Calculated properties

CuInSe2 (R-3m); PBEsol; volume 20 Å³ per atom; vs experiment: CuInSe2 (I-42d): volume 24.24 Å³/atom (diffraction)
Ag7Ga (Fmmm); HSE06; volume 17 Å³ per atom